Simulation summary

SevenNet-l3i5 (machine-learned potential) run on LaTiNO2 in Pmma finished: cell volume per atom = 12.5 Å³ per atom
PBE run on lead zirconium tantalum oxide Pb2ZrTaO6 in P4/mmm finished: cell volume per atom = 14.2 Å³ per atom
LDA run on WAs2O7 in P21/c finished: cell volume per atom = 13.6 Å³ per atom
LDA run on MnFe2Pt4Ni5 intermetallic in Pmm2 finished: cell volume per atom = 12.1 Å³ per atom
GFN1-xTB (tight binding) run on V4CN3 in Pm-3m, -2.4% uniaxial strain along [001] finished: cell volume per atom = 8.3 Å³ per atom
PET-OMat-S (machine-learned potential) run on PbHgSSe in P4/mmm finished: cell volume per atom = 25.9 Å³ per atom
PBE run on Cr6Cu2CN in Fm-3m finished: cell volume per atom = 11.0 Å³ per atom
SevenNet-l3i5 (machine-learned potential) run on CsAlSiO4 in P63 finished: cell volume per atom = 16.6 Å³ per atom [experimental value: CsAlSiO4 (Pna21): volume = 16.22 Å³/atom (diffraction)]
Stillinger-Weber (force field) run on Zn8S7Se in P3m1 finished: cell volume per atom = 20.2 Å³ per atom
PBE run on ZrTi2VC4 in Pmmm finished: cell volume per atom = 10.6 Å³ per atom
MACE-MPA-0 (machine-learned potential) run on lead cadmium telluride PbCdTe2 in C2/m finished: cell volume per atom = 32.0 Å³ per atom
PET-OMat-S (machine-learned potential) run on GeSi5N8 in Pm, +1.6% biaxial strain in the (001) plane finished: cell volume per atom = 11.2 Å³ per atom